In experiments on BaTiB2O6 (R-3), the volume is 11.92 Å³/atom (diffraction).
Q: What does DFT (r2SCAN) give for BaTiB2O6 [Pmn21]?
A: The volume is 12.7 Å³ per atom.

Q: What does DFT (r2SCAN) give for monoclinic Ba2YTiO6H [Cm, no. 8]?
A: The density is 5.60 g/cm³, the energy above competing phases is 46 meV/atom and the cohesive energy is 6.03 eV/atom.

Q: What does DFT-PBEsol give for orthorhombic LaB2C4 [Cmmm, no. 65]?
A: The rise of pressure for each kelvin at fixed volume and 300 K by PBEsol is 1.52 MPa/K.

Task: estimate the DFT (r2SCAN) result for tetragonal Cd2HgLi3Sb3 [I-4m2, no. 119].
Answer: net magnetic moment 0.00 μB per atom

Measurements on ZnTiO3 (R-3) find a band gap of 3.1 eV.
Task: estimate the DFT (r2SCAN) result for LiNbO3-type zinc metatitanate [R3c, no. 161].
Answer: computed least direct gap 3.34 eV

Task: estimate the DFT-PBEsol result for tetragonal Pd4SiP [P4/mmm, no. 123].
Answer: formation energy -0.57 eV per atom

Q: What does r2SCAN+rVV10 give for orthorhombic SnRe3SbAs5 [Fmm2, no. 42]?
A: The volume is 17.9 Å³ per atom.

Task: estimate the r2SCAN+rVV10 result for CsGaI4 [P4/n].
Answer: net magnetic moment 0.00 μB per atom

Q: What does DFT (r2SCAN) give for cubic Ru2MnP [Fm-3m, no. 225]?
A: The formation energy is -0.34 eV per atom.

Experiment gives ZnErCsTe3 (Cmcm) a band gap of 2.12 eV (approximate value).
Task: estimate the hybrid DFT (HSE06) result for orthorhombic ZnErCsTe3 [Cmcm, no. 63] (remark: 4f levels left out).
Answer: computed band gap 2.11 eV

Task: estimate the r2SCAN+rVV10, from the optical spectrum result for trigonal SnPbTe4 [P3m1, no. 156].
Answer: plasma energy of the free electrons 5.72 eV

Task: estimate the DFT (r2SCAN) result for TlMo2S4 [P-3m1].
Answer: density 6.15 g/cm³, energy above competing phases 42 meV/atom, cohesive energy 4.39 eV/atom and states at Fermi level 0.50 per eV per atom

Task: estimate the DFT (r2SCAN) result for monoclinic Pt2O3F2 [C2/m, no. 12].
Answer: net magnetic moment 0.00 μB per atom

When CaBa2B6O12 (R-3) is measured, the optical gap is 6.97 eV (single crystal, UV transmission cutoff).
Q: What does hybrid DFT (HSE06) give for rhombohedral CaBa2B6O12 [R-3, no. 148]?
A: The computed band gap is 6.72 eV.

Task: estimate the DFT (r2SCAN) result for Na2BeSb [R-3m].
Answer: density 2.24 g/cm³ and energy above competing phases 302 meV/atom

Task: estimate the isotropic Eliashberg theory in PBEsol result for hexagonal Cd2Th [P6/mmm, no. 191].
Answer: superconducting temperature by isotropic Eliashberg theory 1.2 K

Q: What does r2SCAN+rVV10 give for monoclinic CuTe2Br [P21/c, no. 14]?
A: The density is 5.74 g/cm³, the energy above competing phases is -40 meV/atom and the cohesive energy is 2.89 eV/atom.

Q: What does r2SCAN+rVV10 give for BeAlB [F-43m]?
A: The net magnetic moment is 0.00 μB per atom.

Q: What does DFT (r2SCAN) give for monoclinic Sn3BaTe2S2 [Pm, no. 6]?
A: The net magnetic moment is 0.00 μB per atom.

Q: What does DFT (r2SCAN) give for TlAsTe2 [P2/c]?
A: The density is 6.94 g/cm³, the energy above competing phases is 23 meV/atom and the cohesive energy is 2.50 eV/atom.

Task: estimate the DFT (r2SCAN) result for orthorhombic KGeBrCl2 [Pna21, no. 33].
Answer: density 2.88 g/cm³ and cohesive energy 3.09 eV/atom

Q: What does rev-vdW-DF2 give for tetragonal thorium oxide telluride [P4/nmm, no. 129]?
A: The energy above competing phases is -98 meV/atom.

In the lab, ZnK2O2 (Ibam) shows a density of 3.45 g/cm³ (single crystal, X-ray density).
Q: What does DFT (r2SCAN) give for orthorhombic ZnK2O2 [Ibam, no. 72]?
A: The density is 3.49 g/cm³, the energy above competing phases is -18 meV/atom and the cohesive energy is 3.25 eV/atom.

Task: estimate the DFT-PBEsol result for tetragonal RuLaGe3 [I4mm, no. 107].
Answer: formation energy -0.67 eV per atom

Q: What does Boltzmann equation in PET-MAD (on a structure that the potential relaxed and DFT didn't) give for tetragonal NaKS [P4/nmm, no. 129] (temperature: 300)?
A: The mean lattice thermal conductivity at 300 K by the Boltzmann equation in a learned potential is 2.50 W/(m K), the lattice thermal conductivity in its best direction at 300 K by the Boltzmann equation in a learned potential is 2.70 W/(m K), the lattice thermal conductivity in its worst direction at 300 K by the Boltzmann equation in a learned potential is 2.10 W/(m K), the ratio of the best direction's lattice thermal conductivity to the worst's at 300 K by the Boltzmann equation in a learned potential is 1.30, the mean lattice thermal conductivity with one isotope of each element at 300 K by the Boltzmann equation in a learned potential is 2.50 W/(m K) and the mean width of the phonons, as a share of their frequency, at 300 K by the Boltzmann equation in a learned potential is 3.0 %.

Q: What does r2SCAN+rVV10 give for orthorhombic CdBiO2I [Cmcm, no. 63] (remark: without LO-TO splitting)?
A: The highest zone-center phonon frequency is 552 cm⁻¹.

Q: What does DFT (r2SCAN) give for rhombohedral K2IO6N [R3, no. 146]?
A: The electronic permittivity is 2.42, the lowest optical vibration at Γ is 64 cm⁻¹, the highest vibration at Γ, with the longitudinal shift is 1421 cm⁻¹ and the mean frequency of the polar vibrations is 99 cm⁻¹.

Q: What does r2SCAN+rVV10 give for Ba2HgAs2 [Ibam]?
A: The volume is 32.6 Å³ per atom.

Q: What does DFT (r2SCAN) give for tetragonal thorium diantimonide [P4/nmm, no. 129]?
A: The formation energy is -0.93 eV per atom.

Q: What does rev-vdW-DF2, at 0 K, by one route give for γ-tin difluoride?
A: The spontaneous polarisation is 0.0 μC/cm².

Task: estimate the r2SCAN+rVV10 result for monoclinic BiSiF6 [C2/m, no. 12].
Answer: computed least direct gap 3.07 eV

Q: What does DFT (r2SCAN) give for rhombohedral NaKB2O4 [R32, no. 155]?
A: The electronic permittivity is 2.34, the lowest optical vibration is -78 cm⁻¹ and the highest vibration at Γ, with the longitudinal shift is 1573 cm⁻¹.